inverse perovskite Nd₃InN
functional: r²SCAN
incompressibility: 81 GPa

TiTaVC3 (space group P3m1)
functional: r²SCAN
modulus of rigidity (G): 219 GPa
elastic modulus (E): 529 GPa

NaI (space group P63/mmc)
functional: r²SCAN
volume per atom: 41.1 Å³ per atom
experimental value: NaI (Fm-3m): volume = 33.90 Å³/atom (diffraction)

orthorhombic YInTe₃ (space group Fddd)
functional: r²SCAN
calculated smallest direct band-gap energy E_g,dir: 0.85 eV

rhombohedral MgSc₃NOF₁₂ (space group R3m)
functional: r²SCAN+rVV10
net magnetic moment μ: 0.00 μB per atom

rhombohedral HfTiN₂ (space group R-3m)
functional: the Boltzmann equation for a metal (on r²SCAN's electron-phonon coupling, with PBEsol's spin-orbit correction)
electronic mean free path ℓ at T = 300 K from r²SCAN, with any spin–orbit coupling correction included: 3.5 nm
phonon contribution to the electrical resistivity at 300 K at the r2SCAN level, with any spin-orbit coupling (SOC) correction included: 22.34 uOhm cm
electrical resistivity of a square nanowire 8 nm wide at 300 K (r2SCAN, with any SOC correction): 29.5 uOhm cm
Drude relaxation time at 300 K (r2SCAN, with any spin-orbit correction): 4.4 fs
ratio of worst-direction to best-direction resistivity in r2SCAN, after any SOC correction: 1.20
phonon-limited resistivity at 300 K along the most conductive direction (r2SCAN, with any spin-orbit correction): 21.12 uOhm cm

HfGeBr4Cl2 (space group Cm)
functional: r²SCAN
incompressibility: 4 GPa

tetragonal ThBiSb (space group I4/mmm)
functional: PBEsol
volume per atom: 29.9 Å³ per atom

hexagonal Hf₂AuC (10-10) surface (space group P6₃/mmc)
functional: r²SCAN
workfunction: 3.91 eV

tetragonal Ta₃In₅Pb₂Bi₅ (space group P4/nmm)
functional: r²SCAN
net magnetic moment μ: 0.00 μB per atom

NaCl-type NdO
functional: r²SCAN+rVV10
ΔE_f: -3.03 eV/atom
experimental value: formation enthalpy = -574.3 kJ/mol (rocksalt, powder, high temperature oxide melt solution calorimetry)

cubic Na₄Tl₄Al₆Si₆O₂₄BrF (space group P23)
functional: HSE06
calculated band gap: 5.37 eV

CuRhTe2 (space group P-3m1)
functional: r²SCAN
calculated density: 8.58 g/cm^3
signed distance to the hull of all other phases (positive above): 109 meV atom⁻¹
cohesion energy: 3.71 eV/atom
electronic density of states at the Fermi level N(E_F): 0.34 per eV per atom

orthorhombic Ir₂SnSb₄Te (space group Pnnm)
functional: r²SCAN
volume per atom: 25.6 Å³ per atom

tetragonal Ti₂C (space group P4₂/mnm)
functional: r²SCAN
calculated density: 4.54 g/cm^3
signed distance to the hull of all other phases (positive above): 20 meV atom⁻¹
cohesion energy: 6.39 eV/atom
electronic density of states at the Fermi level N(E_F): 0.62 per eV per atom

monoclinic MnFeNi₂B₄ (space group Pm)
functional: r²SCAN
calculated density: 6.99 g/cm^3
signed distance to the hull of all other phases (positive above): 36 meV atom⁻¹
cohesion energy: 5.53 eV/atom
electronic density of states at the Fermi level N(E_F): 0.35 per eV per atom

Sc2NS (space group P63/mmc)
functional: G0W0 from r²SCAN
remark: a lower bound
inelastic lifetime τ of 2 eV holes in the G0W0 approximation: 32.9 fs
hole IMFP at 2 eV (G0W0): 12.6 nm

tetragonal Mg₃TiO₃N (space group P4/mmm)
functional: r²SCAN
width of the transparency window above the lowest plasmon: 0.83 eV
width of the spectral range with hyperbolic behavior: 1.62 eV
C*_ab: 26
CIELAB lightness: 35
a* (redness/greenness): 26
yellowness (b*): 1

trigonal Mg₁₁N (space group P-3m1)
functional: r²SCAN
lowest principal resistivity ρ_min at 300 K (phonon scattering only): 9.13 uOhm cm
ρ_max/ρ_min over crystal directions: 3.15
ρ_ph(77 K) from Ziman's formula with r2SCAN: 1.46 uOhm cm
phonon-limited temperature coefficient of resistivity α (r2SCAN, 300 K): 0.382 % per K
Drude momentum relaxation time at T = 300 K calculated with r²SCAN: 18.1 fs
unscreened plasma frequency ω_p from the r²SCAN functional: 4.79 eV

In4S5 (space group I4/m)
functional: r²SCAN+rVV10
net magnetic moment μ: 0.00 μB per atom

orthorhombic BC₂P (110) surface (space group Pna2₁)
functional: r²SCAN
surface energy γ: 2.43 J/m2

YNiSb (space group P63mc)
functional: r²SCAN
net magnetic moment μ: 0.00 μB per atom

triclinic Bi₄(O₂)F₁₀ (space group P-1)
functional: HSE06
calculated smallest direct band-gap energy E_g,dir: 4.51 eV

cubic LiZnP (331) surface (space group F-43m)
functional: r²SCAN
surface energy γ: 0.68 J/m2